{"formula": "alpha-Zr2N2S", "xc": "GGA-PBEsol", "lattice constant a [Å]": 3.593, "lattice constant c [Å]": 6.371, "density [g/cm³]": 5.654, "mean distance to the nearest neighbour [Å]": 2.257, "shortest distance from N to its first shell of neighbours [Å]": 2.122, "longest distance from N to its first shell of neighbours [Å]": 2.168, "measured": "a = 3.605, c = 6.412 Å (diffraction)"}
{"formula": "wurtzite BN", "xc": "GGA-PBEsol", "lattice constant a [Å]": 2.542, "lattice constant c [Å]": 4.205, "density [g/cm³]": 3.501, "mean distance to the nearest neighbour [Å]": 1.560, "shortest distance from N to its first shell of neighbours [Å]": 1.560, "longest distance from N to its first shell of neighbours [Å]": 1.575, "measured": "a = 2.55, c = 4.213 Å (w-BN, 298 K, X-ray structural analysis), density = 3.454 g/cm³ (w-BN (wurtzite))"}
{"formula": "ScInN2", "sg": "P-4m2, #115", "case": "biaxially strained by -1% in the (001) plane", "xc": "GGA-PBEsol", "lattice constant a [Å]": 3.459, "lattice constant c [Å]": 4.904, "density [g/cm³]": 5.314, "mean distance to the nearest neighbour [Å]": 2.102, "shortest distance from In to its first shell of neighbours [Å]": 2.157, "longest distance from In to its first shell of neighbours [Å]": 2.157}
{"formula": "InAlN2", "sg": "P3m1, #156", "xc": "GGA-PBEsol", "lattice constant a [Å]": 3.307, "lattice constant c [Å]": 5.454, "density [g/cm³]": 5.459, "mean distance to the nearest neighbour [Å]": 1.954}
{"formula": "NiSi3P4", "sg": "I-42m, #121", "case": "biaxially strained by +1% in the (001) plane", "xc": "r²SCAN", "lattice constant a [Å]": 5.215, "lattice constant c [Å]": 10.27, "density [g/cm³]": 3.174, "mean distance to the nearest neighbour [Å]": 2.202, "shortest distance from Ni to its first shell of neighbours [Å]": 2.157, "longest distance from Ni to its first shell of neighbours [Å]": 2.157, "measured": "unstrained NiSi3P4 (tetragonal famatinite type, I-42m): a = 5.155, c = 10.345 Å (300 K, powder XRD)"}
{"formula": "bcc Nb", "case": "pressurized to 4 GPa", "xc": "GGA-PBEsol", "lattice constant a [Å]": 3.248, "density [g/cm³]": 9.004, "mean distance to the nearest neighbour [Å]": 2.813, "shortest distance from Nb to its first shell of neighbours [Å]": 2.813, "longest distance from Nb to its first shell of neighbours [Å]": 2.813, "change in volume [%]": -2.037, "measured": "Nb (bcc, Im-3m) at ambient pressure: a = 3.301 Å (298 K); Nb (cubic, Im-3m) at ambient pressure: density = 8.57 g/cm³ (298 K)"}
{"formula": "Zn2SSe", "sg": "P3m1, #156", "case": "biaxially strained by -0.5% in the (0001) plane", "xc": "GGA-PBEsol", "lattice constant a [Å]": 3.855, "lattice constant c [Å]": 6.391, "density [g/cm³]": 4.881, "mean distance to the nearest neighbour [Å]": 2.344, "shortest distance from Se to its first shell of neighbours [Å]": 2.403, "longest distance from Se to its first shell of neighbours [Å]": 2.441}
{"formula": "B2AsSb", "sg": "R3m, #160", "xc": "GGA-PBEsol", "lattice constant a [Å]": 3.546, "lattice constant c [Å]": 17.41, "density [g/cm³]": 5.738, "mean distance to the nearest neighbour [Å]": 2.116, "shortest distance from B to its first shell of neighbours [Å]": 2.055, "longest distance from B to its first shell of neighbours [Å]": 2.275}
{"formula": "calcite (CaCO3)", "case": "+3% strain applied along the [0001] axis", "xc": "GGA-PBEsol", "lattice constant a [Å]": 4.967, "lattice constant c [Å]": 17.36, "density [g/cm³]": 2.688, "mean distance to the nearest neighbour [Å]": 1.508, "shortest distance from O to its first shell of neighbours [Å]": 1.295, "longest distance from O to its first shell of neighbours [Å]": 1.295, "measured": "unstrained CaCO3 (R-3c): a = 4.991, c = 16.972 Å (diffraction); unstrained CaCO3 (trigonal (marble), R-3c): density = 2.71 g/cm³"}
{"formula": "zinc-blende ZnS", "sg": "F-43m, #216", "case": "pressurized to 7.5 GPa", "xc": "GGA-PBEsol", "lattice constant a [Å]": 5.219, "density [g/cm³]": 4.553, "mean distance to the nearest neighbour [Å]": 2.260, "shortest distance from Zn to its first shell of neighbours [Å]": 2.260, "longest distance from Zn to its first shell of neighbours [Å]": 2.260, "change in volume [%]": -7.633, "measured": "ZnS (F-43m) at ambient pressure: a = 5.41 Å (quoted from Landolt-Börnstein); ZnS (cubic, F-43m) at ambient pressure: density = 4.079 g/cm³ (single crystal, 302 K)"}
{"formula": "c-Si", "xc": "GGA-PBEsol", "lattice constant a [Å]": 5.435, "density [g/cm³]": 2.324, "mean distance to the nearest neighbour [Å]": 2.354, "shortest distance from Si to another atom [Å]": 2.354, "measured": "a = 5.431 Å (crystalline), density = 2.33 g/cm³ (cubic, 298 K)"}
{"formula": "Mo2IrCu", "sg": "Pmm2, #25", "xc": "r²SCAN", "lattice constant a [Å]": 2.720, "lattice constant b [Å]": 4.371, "lattice constant c [Å]": 4.782, "density [g/cm³]": 13.07, "mean distance to the nearest neighbour [Å]": 2.685}
{"formula": "rock-salt LaSe", "sg": "Fm-3m", "xc": "GGA-PBEsol", "lattice constant a [Å]": 6.019, "density [g/cm³]": 6.637, "mean distance to the nearest neighbour [Å]": 3.009, "measured": "a = 6.066 Å (NaCl type)"}
{"formula": "MgZnSe2", "sg": "P3m1, #156", "case": "biaxially strained by -1.5% in the (0001) plane", "xc": "GGA-PBEsol", "lattice constant a [Å]": 4.020, "lattice constant c [Å]": 6.784, "density [g/cm³]": 4.331, "mean distance to the nearest neighbour [Å]": 2.460, "shortest distance from Mg to its first shell of neighbours [Å]": 2.512, "longest distance from Mg to its first shell of neighbours [Å]": 2.577}
{"formula": "tetragonal PbTiO3", "case": "pressurized to 15 GPa", "xc": "GGA-PBEsol", "lattice constant a [Å]": 3.825, "lattice constant c [Å]": 3.861, "density [g/cm³]": 8.909, "mean distance to the nearest neighbour [Å]": 2.016, "shortest distance from O to its first shell of neighbours [Å]": 1.832, "longest distance from O to its first shell of neighbours [Å]": 1.918, "measured": "PbTiO3 (P4mm) at ambient pressure: density = 7.9 g/cm³ (single crystal); PbTiO3 (tetragonal perovskite, P4mm) at ambient pressure: a = 3.9, c = 4.142 Å (298 K, X-ray powder diffraction)"}
{"formula": "fluorite-type NiSi2", "case": "pressurized to 8 GPa", "xc": "GGA-PBEsol", "lattice constant a [Å]": 5.308, "density [g/cm³]": 5.101, "mean distance to the nearest neighbour [Å]": 2.298, "shortest distance from Ni to its first shell of neighbours [Å]": 2.298, "longest distance from Ni to its first shell of neighbours [Å]": 2.298, "change in volume [%]": -4.433, "measured": "NiSi2 (cubic, Fm-3m) at ambient pressure: a = 5.416 Å, density = 4.83 g/cm³ (298 K)"}
{"formula": "wurtzite CdS", "xc": "GGA-PBEsol", "lattice constant a [Å]": 4.130, "lattice constant c [Å]": 6.721, "density [g/cm³]": 4.833, "mean distance to the nearest neighbour [Å]": 2.525, "measured": "a = 4.136, c = 6.714 Å (hexagonal, 300 K), density = 4.82 g/cm³ (hexagonal, 298 K)"}
{"formula": "orthorhombic SiS2", "xc": "PBE+D3(BJ)", "lattice constant a [Å]": 5.385, "lattice constant b [Å]": 9.523, "lattice constant c [Å]": 5.522, "density [g/cm³]": 2.163, "mean distance to the nearest neighbour [Å]": 2.141, "shortest distance from S to its first shell of neighbours [Å]": 2.141, "measured": "a = 5.564 Å (structure determination, on the paper's own axes), density = 2020 kg/m³ (298 K)"}
{"formula": "NbMo3", "sg": "P4/mmm", "xc": "GGA-PBEsol", "lattice constant a [Å]": 4.468, "lattice constant c [Å]": 3.164, "density [g/cm³]": 10.01, "mean distance to the nearest neighbour [Å]": 2.738}
{"formula": "NbVN2", "sg": "P-6m2, #187", "xc": "GGA-PBEsol", "lattice constant a [Å]": 2.864, "lattice constant c [Å]": 5.307, "density [g/cm³]": 7.570, "mean distance to the nearest neighbour [Å]": 2.097}
{"formula": "2H-SnS2", "sg": "P-3m1", "case": "+2% biaxial strain in the (0001) plane", "xc": "PBE+D3(BJ)", "lattice constant a [Å]": 3.741, "lattice constant c [Å]": 5.690, "density [g/cm³]": 4.402, "mean distance to the nearest neighbour [Å]": 2.603, "shortest distance from Sn to its first shell of neighbours [Å]": 2.603, "longest distance from Sn to its first shell of neighbours [Å]": 2.603, "measured": "unstrained SnS2 (hP3, P-3m1): a = 3.64 Å; unstrained SnS2 (hexagonal, P-3m1): density = 4.5 g/cm³"}
{"formula": "Cd2SSe", "sg": "P-4m2, #115", "case": "+1% strain applied along the [001] axis", "xc": "GGA-PBEsol", "lattice constant a [Å]": 4.199, "lattice constant c [Å]": 6.017, "density [g/cm³]": 5.258, "mean distance to the nearest neighbour [Å]": 2.562, "shortest distance from Se to its first shell of neighbours [Å]": 2.625, "longest distance from Se to its first shell of neighbours [Å]": 2.625}
{"formula": "wurtzite ZnO", "sg": "P63mc", "case": "+3.6% biaxial strain in the (0001) plane", "xc": "GGA-PBEsol", "lattice constant a [Å]": 3.354, "lattice constant c [Å]": 5.019, "density [g/cm³]": 5.526, "mean distance to the nearest neighbour [Å]": 2.002, "shortest distance from O to its first shell of neighbours [Å]": 2.002, "longest distance from O to its first shell of neighbours [Å]": 2.003, "measured": "unstrained ZnO (wurtzite, P63mc): a = 3.24, c = 5.2 Å; unstrained ZnO (zincite, P63mc): density = 5.6 g/cm³"}
{"formula": "wurtzite AlN", "sg": "P63mc", "case": "at 4.5 GPa", "xc": "GGA-PBEsol", "lattice constant a [Å]": 3.094, "lattice constant c [Å]": 4.948, "density [g/cm³]": 3.318, "mean distance to the nearest neighbour [Å]": 1.879, "shortest distance from Al to its first shell of neighbours [Å]": 1.879, "longest distance from Al to its first shell of neighbours [Å]": 1.891, "measured": "AlN (P63mc) at ambient pressure: density = 3.257 g/cm³; AlN (wurtzite, P63mc) at ambient pressure: a = 3.111, c = 4.978 Å (298 K)"}